DFT results

crystal & space group & functional & cell volume per atom [Å^3/atom] & experiment \\
\hline
cubic Cu4ScY3 & Im-3m, cubic & SevenNet-0 (machine-learned potential) & 20.1 & - \\
trigonal Nb3S4Se4Ta & P3m1, trigonal & PBE+D3(BJ) & 20.0 & - \\
orthorhombic perovskite BaO3Pb & - & DFT (PBEsol) & 15.7 & volume = 15.44 Å³/atom (diffraction) \\
tetragonal AlGa2Sb3 & I-4m2, tetragonal & r2SCAN+D3(BJ) & 28.5 & - \\